DFT results

BaScCo3 (P3m1, #156)
functional: r2SCAN
E_f: -0.09 eV/atom

PdCu2Bi (P1, #1)
functional: r2SCAN+rVV10
E_f: -0.13 eV/atom

LaV3SiBi (Amm2, #38)
functional: r2SCAN
E_f: -0.47 eV/atom

ScW2N5 (R32)
functional: r2SCAN
E_f: -0.64 eV/atom

Al3NbO6 (R-3m, #166)
functional: r2SCAN
E_f: -3.05 eV/atom

Sb5O7F9 (P1, #1)
functional: HSE06
E_f: -1.81 eV/atom

In2SbSe5 (P2/c, #13)
functional: r2SCAN+rVV10
E_f: -0.49 eV/atom

CoTiW2S6 (Pmmn, #59)
functional: r2SCAN+rVV10
E_f: -0.98 eV/atom

HfNbNi2 (P2_1/m, #11)
functional: r2SCAN
E_f: -0.30 eV/atom

Ga3Br5 (P-1, #2)
functional: r2SCAN+rVV10
E_f: -0.76 eV/atom

Na2MgMn2P2H2 (I4/mmm, #139)
functional: r2SCAN
E_f: -0.57 eV/atom

Cr5CoGa3 (I4mm)
functional: PBEsol
E_f: -0.07 eV/atom

ZrSnGe (Cmcm, #63)
functional: r2SCAN
E_f: -0.49 eV/atom

Cu2Mo2Te5 (P1, #1)
functional: r2SCAN+rVV10
E_f: -0.21 eV/atom

YRuVO6 (P2_1/c, #14)
functional: r2SCAN
E_f: -2.45 eV/atom

BiVO4 (Cmce)
functional: r2SCAN
E_f: -1.87 eV/atom

ZnSc2S4 (Fd-3m, #227)
functional: r2SCAN
E_f: -1.85 eV/atom

gamma-InSe
functional: r2SCAN+rVV10
E_f: -0.65 eV/atom
observed: formation enthalpy = -118 kJ/mol, or -0.611 eV per atom (at 298 K)

CaMn3Tc4O12 (Im-3, #204)
functional: r2SCAN+U
E_f: -2.01 eV/atom

YMnAlSi2 (P-3m1, #164)
functional: r2SCAN
E_f: -0.44 eV/atom

Ba3NiTe4 (Pmmn)
functional: r2SCAN
E_f: -1.60 eV/atom

Fe3RhO6 (Ia-3)
functional: r2SCAN+U
E_f: -1.50 eV/atom

Al2SbAs (I-42d, #122)
functional: r2SCAN
E_f: -0.43 eV/atom

GaSn2Sb (R3m, #160)
functional: r2SCAN+rVV10
E_f: -0.06 eV/atom